First-principles data

Q: What does r2SCAN give for Ir4TiHf3 (Imm2) ((100) plane strained biaxially by -1%)?
A: The atomic volume is 16.5 Å³ per atom.

Q: What does HSE06 give for CaSr3S4 (Pm-3m)?
A: The atomic volume is 26.5 Å³ per atom.

Q: What does r2SCAN+D3(BJ) give for Nb2Te (P4/nmm)?
A: The atomic volume is 21.4 Å³ per atom.

Q: What does PBEsol give for Hf2S (P63/mmc) ((0001) plane strained biaxially by +1.5%)?
A: The atomic volume is 19.2 Å³ per atom.

Task: estimate the r2SCAN result for Zn2STe (P-4m2).
Answer: atomic volume 23.8 Å³ per atom

Task: estimate the PBEsol result for Sc2PBi (P63/mmc) (pressure: 0.5 GPa).
Answer: atomic volume 21.5 Å³ per atom

Q: What does LDA give for ScHfMo4 (F-43m) (at 5 GPa)?
A: The atomic volume is 16.7 Å³ per atom.

Task: estimate the r2SCAN result for WScSr2S3O3 (Cm).
Answer: atomic volume 17.9 Å³ per atom

Q: What does MACE-MPA-0+D3(BJ) (machine-learned potential) give for HgCdS2 (I-42d)?
A: The atomic volume is 25.7 Å³ per atom.

Task: estimate the PBEsol result for AlCu3 (Imm2).
Answer: atomic volume 12.0 Å³ per atom

Q: What does PBEsol give for Ba4SeTe3 (Pmmm)?
A: The atomic volume is 40.2 Å³ per atom.

Q: What does PBEsol give for Cd2Zn4S5Se (R3m)?
A: The atomic volume is 21.5 Å³ per atom.

Task: estimate the MACE-MPA-0 (machine-learned potential) result for In2Pd (I4/mcm) ((100) plane strained biaxially by -0.8%).
Answer: atomic volume 21.0 Å³ per atom

Task: estimate the PET-OMat-S+D3(BJ) (machine-learned potential) result for SnSiO4 (Cmmm) (pressure: 15 GPa).
Answer: atomic volume 9.5 Å³ per atom

Q: What does PBEsol give for Ba2MgMoO6 (Fm-3m)?
A: The atomic volume is 13.0 Å³ per atom.

Task: estimate the r2SCAN result for Al2PbO4 (P6322).
Answer: atomic volume 14.1 Å³ per atom
When Al2PbO4 (P1) is measured, the volume is 14.14 Å³/atom (diffraction).

Q: What does r2SCAN+SOC give for Al3Ru4Ti (I4/mmm)?
A: The atomic volume is 13.6 Å³ per atom.

Q: What does PBEsol give for Cd2Pb2Se3Te (Pm)?
A: The atomic volume is 34.7 Å³ per atom.

Q: What does LDA give for SrS2 (I4/mcm)?
A: The atomic volume is 22.4 Å³ per atom.

Q: What does r2SCAN give for CuPt-ordered AlInP2?
A: The atomic volume is 23.0 Å³ per atom.

Q: What does PET-MAD-S 1.6 (machine-learned potential) give for Al2B3N5 (R3m) ((0001) plane strained biaxially by -2.25%)?
A: The atomic volume is 7.4 Å³ per atom.

Q: What does LDA give for K3VO4 (I-42m) (+1% biaxial strain in the (001) plane)?
A: The atomic volume is 18.7 Å³ per atom.
As measured, unstrained K3VO4 (I-42m) has a volume of 17.82 Å³/atom (diffraction).

Task: estimate the r2SCAN result for Na3Sr3Zn3BiAs2 (Imm2).
Answer: atomic volume 26.5 Å³ per atom

Task: estimate the r2SCAN result for SnHf2C MAX phase.
Answer: atomic volume 17.3 Å³ per atom

Task: estimate the PBEsol result for ZnMg3O2S2 (Pmm2).
Answer: atomic volume 13.5 Å³ per atom

Q: What does PBEsol give for Ta2Nb3W (R-3m)?
A: The atomic volume is 17.9 Å³ per atom.

Task: estimate the rev-vdW-DF2 result for 1T-HfSe2 (P-3m1) (at 3 GPa).
Answer: atomic volume 23.2 Å³ per atom

Task: estimate the PBEsol result for Mg2CdZnTe4 (Cm).
Answer: atomic volume 32.2 Å³ per atom

Q: What does r2SCAN give for NbTiSi2As2 (P4mm)?
A: The atomic volume is 15.9 Å³ per atom.

Q: What does PBEsol give for InSc2YN4 (Cmmm)?
A: The atomic volume is 12.3 Å³ per atom.

Q: What does PET-MAD-S 1.6 (machine-learned potential) give for SrClBr (R-3m) (-0.5% biaxial strain in the (11-20) plane)?
A: The atomic volume is 31.0 Å³ per atom.

Task: estimate the PET-OMat-S (machine-learned potential) result for Pb2Pt2Pd (R-3m).
Answer: atomic volume 21.7 Å³ per atom